{"formula": "2H-tantalum disulfide", "xc": "DFT-LDA", "volume per atom [Å3/atom]": 17.8, "experimental value": "volume = 19.18 Å³/atom (diffraction)"}
{"formula": "Mg3Pd6Ag2Au", "sg": "C2/m", "case": "+0.8% biaxial strain in the (001) plane", "xc": "SevenNet-l3i5 (machine-learned potential)", "volume per atom [Å3/atom]": 16.4}
{"formula": "Cr2Mn3Al", "sg": "P4/mmm", "case": "-1.5% biaxial strain in the (001) plane", "xc": "MS-B86bl", "volume per atom [Å3/atom]": 11.0}
{"formula": "NaCuZnSnSe4", "sg": "I-4", "xc": "HSE06 hybrid DFT", "volume per atom [Å3/atom]": 26.1}
{"formula": "In3Al4P4As3", "sg": "R3m", "case": "at 4 GPa", "xc": "HSE06 hybrid DFT", "volume per atom [Å3/atom]": 22.6}
{"formula": "beta-mercury sulfide", "sg": "F-43m", "case": "-1% uniaxial strain along [001]", "xc": "PBEsol+D3", "volume per atom [Å3/atom]": 24.0, "experimental value": "unstrained HgS (F-43m): volume = 25.05 Å³/atom (diffraction)"}
{"formula": "Co3Ga2Ge", "sg": "Cmmm", "xc": "HSE06 hybrid DFT", "volume per atom [Å3/atom]": 11.8}
{"formula": "TiPtTe4", "sg": "P-3m1", "xc": "r2SCAN+D3(BJ)-ATM", "volume per atom [Å3/atom]": 26.8}
{"formula": "Hf2ThO3I6", "sg": "Cm", "xc": "r2SCAN+D3(BJ)", "volume per atom [Å3/atom]": 25.6}
{"formula": "bismuth oxytelluride", "sg": "I4/mmm", "case": "-1.6% biaxial strain in the (001) plane", "xc": "HSE06 hybrid DFT", "volume per atom [Å3/atom]": 19.7}
{"formula": "Sc2NbSiO7", "sg": "Cm", "xc": "DFT (PBEsol)", "volume per atom [Å3/atom]": 12.6}
{"formula": "AlIn2Se2P2", "sg": "C2/m", "xc": "mBEEF", "volume per atom [Å3/atom]": 22.5}